Calculations on FeCo8 in I4/mmm (-2% [100] uniaxial strain) with EAM (force field) yield a volume per atom of 11.1 Å³ per atom.

Calculations on Ca2B2SiO7 in P-42_1m with r²SCAN yield a volume per atom of 10.2 Å³ per atom. As measured, it has a volume of 10.19 Å³/atom (diffraction).

Calculations on ordered MgS0.25Se0.75 in Amm2 (biaxially strained by +1.2% in the (001) plane) with r²SCAN yield a volume per atom of 25.4 Å³ per atom.

Calculations on SrAuAs in P-6m2 (pressurized to 1 GPa) with r²SCAN yield a volume per atom of 24.5 Å³ per atom.

Calculations on C6FCl2N3O6 in C2 (pressurized to 1.5 GPa) with r2SCAN+D3(BJ) yield a volume per atom of 13.1 Å³ per atom.

With r²SCAN, we obtain for Nb2Pb in I4/mmm a volume per atom of 19.9 Å³ per atom.

Calculations on TaAg3 in Pm-3m with SevenNet-0 (machine-learned potential) yield a volume per atom of 18.0 Å³ per atom.

With rVV10, we obtain for C24H22N2O4 in P-1 (at 1.5 GPa) a volume per atom of 8.1 Å³ per atom. In experiments on C24H22N2O4 (P-1) at ambient pressure, the volume is 9.49 Å³/atom (293 K, diffraction).

With PBEsol, we obtain for RhCoNi2Al4 in Amm2 a volume per atom of 12.0 Å³ per atom.

Calculations on NbNi5 in F-43m with PBEsol yield a volume per atom of 11.5 Å³ per atom.

With r²SCAN, we obtain for Sn2GeN in P6_3/mmc a volume per atom of 18.8 Å³ per atom.

Calculations on BaCaHf2O6 in Fm-3m with MS1 yield a volume per atom of 14.0 Å³ per atom.